DFT results

Formula & Symmetry & System & Functional & Remark & Highest phonon wavenumber at q = 0 (without LO–TO splitting) [cm⁻¹] & measured \\
\hline
tetragonal tantalum arsenide TaAs$_{2}$ & I4/mmm & - & GGA-PBE & without LO-TO splitting & 208 & TaAs2 (monoclinic, C2/m): highest zone-centre phonon 286.3 cm⁻¹ (single crystal, 10 K, polarized Raman scattering) \\
tetragonal indium strontium vanadium oxide InSr$_{2}$VO$_{6}$ & P4/mmm & - & PET-MAD-S 1.6 (machine-learned potential) & without LO-TO splitting & 807 & - \\
trigonal HfAsI & P3m1 & -1% biaxial strain in the (0001) plane & PBE+D3(BJ) & without LO-TO splitting & 219 & - \\
Zn6S3Se2Te & P3m1 & - & MACE-MPA-0 (machine-learned potential) & without LO-TO splitting & 307 & - \\
Pb7S4Se3 & R3m & - & PET-OMat-S (machine-learned potential) & without LO-TO splitting & 217 & - \\
cotunnite (PbCl2) & Pnma & +1.6% uniaxial strain along [100] & GGA-PBEsol & without LO-TO splitting & 220 & - \\
Cd2SeS & P-4m2 & +2% uniaxial strain along [100] & Stillinger-Weber (force field) & without LO-TO splitting & 366 & - \\
WMoS$_{2}$Se$_{2}$ & - & 2D form, +0.8% biaxial strain in its plane & GGA-PBE & without LO-TO splitting & 417 & - \\
trigonal cadmium mercury selenide CdHgSe$_{2}$ & P3m1 & -1.5% uniaxial strain along [1-100] & PET-OMat-S (machine-learned potential) & without LO-TO splitting & 169 & - \\
orthorhombic tantalum nickel sulfide Ta$_{2}$NiS$_{5}$ & Cmcm & +1% biaxial strain in the (010) plane, other dimensions held & PET-OMAD-S+D3(BJ) (machine-learned potential) & without LO-TO splitting & 408 & Ta2NiS5 (Cmcm): highest zone-centre phonon 393 cm⁻¹ (the highest Raman-active mode, by Raman scattering, on a single crystal) \\
tetragonal zirconium hafnium oxide ZrHfO$_{4}$ & P$\bar{4}$m2 & +2% biaxial strain in the (001) plane, other dimensions held & GGA-PBE & without LO-TO splitting & 604 & - \\
CuAu-ordered InGaP$_{2}$ & - & - & PET-OMAD-S+D3(BJ) (machine-learned potential) & without LO-TO splitting & 345 & InGaP2 (alloy, F-43m): highest zone-centre phonon 372 cm⁻¹ (infrared transmission) \\
alpha-GeTe & R3m & -0.8% biaxial strain in the (10-10) plane & GGA-PBE & without LO-TO splitting & 161 & unstrained GeTe (rhombohedral, R3m): highest zone-centre phonon 140 cm⁻¹ (A1 mode, Raman) \\
zinc-blende GaSb & F-43m & - & CHGNet 0.3.0+D3(BJ) (machine-learned potential) & without LO-TO splitting & 122 & highest zone-centre phonon 225.6 cm⁻¹ (zinc blende, Raman scattering) \\
AlB2-type HfB$_{2}$ & - & - & PW91 & without LO-TO splitting & 805 & - \\
hexagonal copper bismuth bromide Cu$_{2}$BiBr & P$\bar{6}$m2 & - & PET-OMat-S (machine-learned potential) & without LO-TO splitting & 128 & - \\